According to r2SCAN+D3(BJ), Au on the Nb site in hexagonal Nb3Te4 in No. 176 (8.33% Au) has a density of states N(E) averaged over approximately EF ± 0.4 eV of 0.395 states/eV per atom.
According to PBEsol, orthorhombic LaYbSe3 in No. 63 has a hole effective mass (harmonic mean over directions) of 0.432 mₑ, a GH of 32.46 GPa, an E_VRH of 84.30 GPa, a VRH Poisson's ratio of 0.298, a longitudinal sound velocity vl (polycrystalline) of 4.005 km s⁻¹ and a shear sound speed (polycrystalline) of 2.146 km s⁻¹.
According to EAM (force field), the (110) tetragonal PdNi4Cu4 surface in No. 139 (10.7 Å film) has a surface energy γ of 1.8 J m⁻².
At the LDA level, the (010) orthorhombic IrPTe surface in No. 29 (12.1 Å film) shows a CBM depth below vacuum of 4.6 eV.
At the SevenNet-0 (machine-learned potential) level, neutral Fe on the Ir site in tetragonal FeIr4Co3 in No. 139 (32-atom cell, from the pure elements) shows a defect formation energy of 0.0 eV.
According to r2SCAN, a sheet of rhombohedral InSbO3 in No. 148 (3 layers) has an IP of 5.7 eV.
At the HSE06 level, Hf6NbC7 in R-3m shows a density of states N(E) averaged over approximately EF ± 0.4 eV of 0.144 states/eV per atom.
At the LDA level, Cu on the Zn site (site 1 of 2) in tetragonal Zn2SnSiAs4 in No. 82 (1 in 8) (remark: doubtful: it includes the strain energy of another functional's geometry) shows a substitution energy E_sub of 0.9 eV.
According to LDA, the (010) orthorhombic CdSiN2 surface in No. 33 (13.3 Å film) has a calculated minimum vertical band gap of 1.913 eV.
At the PBEsol level, Se on the O site (next to 1 Ir) in tetragonal Ba2IrO4 in No. 139 (1 in 20) shows a substitution energy E_sub of 3.0 eV.
According to HSE06, the (11-20) hexagonal Ti4C2GeSn surface in No. 187 (7.8 Å film) (remark: doubtful: it includes the strain energy of another functional's geometry) has a surface energy γ of 2.3 J m⁻².
At the SevenNet-0 (machine-learned potential) level, tetragonal LuAlH4F2 in No. 139 (remark: doubtful: the cell and its end members may not have kept one structure) shows an energy relative to the composition-weighted average of LuAlF6 and LuAlH6 in their Fm-3m forms of 77.94 meV per atom.
At the r2SCAN level, monoclinic ordered Hf0.5Ti0.5Au in No. 12 shows an average volume per atom of 18 Å³/atom.
According to HISS, the (11-20) trigonal PdNiAuIn2 surface in No. 156 (8.7 Å film) has a vacuum work function of 4.4 eV.
According to r2SCAN, monoclinic Ag2Al2SeS3 in No. 5 has a GH of 19.45 GPa, an E_VRH of 53.21 GPa, an energy relative to the composition-weighted average of AgAlS2 and AgAlSe2 in their I-42d forms of 3.375 meV per atom, a VRH Poisson's ratio of 0.368, a longitudinal sound velocity vl (polycrystalline) of 4.707 km s⁻¹ and a shear sound speed (polycrystalline) of 2.150 km s⁻¹.
According to MS2, monoclinic InAl2GaP3As in No. 6 has an average volume per atom of 22 Å³/atom.
According to r2SCAN, the (010) surface of InGaTe3 in P21/c (8.1 Å film) has a calculated minimum vertical band gap of 1.319 eV.
At the HSE06 level, Cu on the Zn site (site 6 of 7) in monoclinic MgZn7Se2Te6 in No. 8 (1 in 14) shows a substitution energy E_sub of 1.7 eV.
At the PBEsol level, Li2YLuF8 in I-4 shows a total (electronic + ionic) dielectric constant of 8.
According to r2SCAN+rVV10, monoclinic Zr2ScIr6Co3 in No. 12 has an average volume per atom of 15 Å³/atom.
At the HSE06+D3(BJ) level, Li on the Bi site in skippenite (Bi2Se2Te) in No. 166 (1 in 14) shows a calculated largest gap near EF of 1.111 eV. In experiments on undoped Bi2Se2Te (alloy, R-3m), the band gap is 0.25 eV (ARPES at 10-80 K).
According to PBEsol, monoclinic Ir2CuZn3 in No. 10 (remark: doubtful: it relaxed to a cell whose proportions differ from the given one's by over 8%) has a bulk modulus B of 198 GPa.
At the PBEsol level, tetragonal Rh4PtAl5 in No. 123 shows a density of states N(E) averaged over approximately EF ± 0.2 eV of 0.275 states/eV per atom, a GH of 87.48 GPa, an E_VRH of 230.4 GPa, an elastic modulus C11 of 318.0 GPa, an elastic modulus C12 of 141.7 GPa and an elastic modulus C13 of 176.6 GPa.
At the r2SCAN+rVV10 level, Pb on the Ga site in hexagonal YGaO3 in No. 185 (1 in 6) shows a calculated largest gap near EF of 1.687 eV and a calculated electronic gap between occupied and empty levels of 0.154 eV.
At the rSCAN level, tetragonal V8Pd in No. 139 shows a density of states N(E) averaged over approximately EF ± 0.4 eV of 1.093 states/eV per atom.
According to LDA, the (010) monoclinic CoPS surface in No. 14 (8.0 Å film) has a surface energy γ of 1.9 J m⁻².
According to HISS+SOC, the (001) surface of Y2Pt2In3 in C2/m (13.6 Å film) has a vacuum work function of 4.1 eV.
At the SG4 level, the (001) α-UB2C surface (12.2 Å film) (remark: doubtful: it includes the strain energy of another functional's geometry) shows a surface energy γ of 3.6 J m⁻².
At the PBEsol level, a (001) film of TiPt4 (about 14 Å thick (on the ordered crystal's own axes), with Au for the outermost Pt) shows a density of states N(E) averaged over approximately EF ± 0.2 eV of 0.793 states/eV per atom.
At the MACE-MPA-0 (machine-learned potential) level, monoclinic ordered Zn0.375Cd0.625S in No. 8 shows a bulk modulus B of 56 GPa.
According to r2SCAN, the (001) monoclinic Ba2In2O5 surface in No. 12 (5.9 Å film) has a surface energy γ of 1.2 J m⁻².
At the HSE06 level, the (110) cubic Ti2MoAu surface in No. 225 (11.1 Å film) shows a calculated electronic band gap of 0.0 eV.